Compound  Space group  Case  Functional  Remark  Result  experiment
cubic intermetallic Li3Au  Fm-3m  -  PBEsol  doubtful  cell parameter a 6.210 Å  a = 6.302 Å (Fe3Al type (D0_3))
tetragonal Si4C  I-4m2  (1 0 0) surface plane, 3.5 Å slab  PBEsol  -  electron affinity (EA) 4.40 eV  -
GaP  -  (110) film, about 12 Å thick, with Sb for the outermost P  PBE  -  valence band maximum below the vacuum level 4.09 eV  -
monoclinic FeMoSi2 (iron molybdenum silicide)  P21  (1 0 0) surface plane, 9.3 Å slab  PBEsol  -  workfunction 3.94 eV  -
trigonal In3Al3SbP2As3  P31m  (10-10) surface plane, 6.2 Å slab  r2SCAN  -  electron affinity (EA) 4.30 eV  -
rhombohedral ordered Mg0.5Hg0.5S  R3m  -  LDA  -  calculated direct band gap 0.679 eV  -
trigonal HfTi2N3 (hafnium titanium nitride)  P-3m1  (10-10) surface plane, 10.7 Å slab  PBE  -  average nearest-neighbor distance 2.060 Å; film thickness (nucleus to nucleus) 9.480 Å; minimum nearest-neighbour distance 1.962 Å  -
rhombohedral perovskite LaGaO3  -  -  SevenNet-l3i5 (machine-learned potential)  -  average volume per atom 12.2 Å³ per atom  volume = 11.91 Å³/atom (diffraction)
tetragonal intermetallic Mo6IrCu  P4/mmm  W-for-Mo substitution (W_Mo) (next to 4 Ir and 8 Mo), 4.17% W-doped  PBE  -  density of states within about 0.4 eV of the Fermi energy 0.851 states/eV per atom  -
fluorite-type CoSi2  Fm-3m  Pd substituting for Co, 25% Pd  PBE  -  density of states within about 0.4 eV of the Fermi energy 0.331 states/eV per atom  -
trigonal CrGeTe2  P-3m1  -  LDA  -  density of states within about 0.2 eV of the Fermi energy 0.360 states/eV per atom; average Fermi velocity 4.896 10⁵ m/s; electron spin polarization in an energy window around EF 87.58 %; maximum local spin moment 4.073 Bohr magnetons  -
orthorhombic CaF2 (calcium fluoride)  Pmc21  -  PBE  -  average volume per atom 14.7 Å³ per atom  CaF2 (Fm-3m): volume = 13.59 Å³/atom (diffraction)
monoclinic Ta2W2GeSi7  Cm  -  r2SCAN  -  density of states within about 0.4 eV of the Fermi energy 0.221 states/eV per atom  -
Sc3InN4  R-3m  (11-20) surface, 8.0 Å film  PBEsol  -  average nearest-neighbor distance 2.138 Å; film thickness (nucleus to nucleus) 6.505 Å; minimum nearest-neighbour distance 2.045 Å  -
WMo3S4Se4  P3m1  neutral S vacancy (site 3 of 4), 36-atom cell  PBE+D3(BJ)  -  average outward relaxation of the first-neighbor shell around the defect 0.007 Å; largest host-atom relaxation distance 0.088 Å  -
orthorhombic Al3PAs2  Imm2  neutral As vacancy defect (v_As), calculated in a cell of 30 atoms  PBE  doubtful  net μ_spin per cell 1 Bohr magnetons  -